Computed values

copper niobium oxide (CuNbO3) (space group R-3) by HSE06 → V/N 12 Å3/atom; vs lab value: CuNbO3 (C2/m): volume 13.54 Å³/atom (diffraction)